Simulation summary

[r2SCAN+rVV10] SiBAsO6 in P1: electrons' distance to the next band at their edge = 3.54 eV, holes' least distance to the next band, among the states near their edge = 0.18 eV, hole mass in the lightest direction = 2.57 mₑ, hole mass in the heaviest direction = 13.58 mₑ, distance from the holes' edge to the other spin's = 0.00 eV, holes' distance to the next band at their edge = 0.65 eV
[r2SCAN+rVV10] LiDyO2 in R-3m: volume = 12 Å³ per atom [measured: LiDyO2 (P21/c): volume = 13.18 Å³/atom (diffraction)]
[DFT (r2SCAN)] LiCuAl2S4 in I-4: density = 2.77 g/cm³, energy above competing phases = 6 meV/atom, cohesive energy = 4.27 eV/atom
[DFT (r2SCAN)] TiW2Au in P4_2/mmc: formation energy = 0.1 eV per atom
[r2SCAN+rVV10] Li2BaSnTe4 in I-42m: volume = 33 Å³ per atom
[hybrid DFT (HSE06)] Ba4BiAuGa6Se10S6 in Pm: computed band gap = 0.8 eV
[DFT (r2SCAN)] Sr2PaN3 in C2/m: computed band gap = 1.7 eV
[hybrid DFT (HSE06)] LiSr2Nb5O10 in Cmc2_1: computed band gap = 2.0 eV
[DFT (r2SCAN)] NiRh2 in Immm: formation energy = 0.0 eV per atom
[r2SCAN+rVV10] NaSrSn3GeAs4 in R3m: net magnetic moment = 0.0 μB per atom
[DFT (r2SCAN)] Fe4AlB4 in Immm: volume = 9 Å³ per atom
[r2SCAN+rVV10] Gd3Si6N11 in P4bm: formation energy = -1.6 eV per atom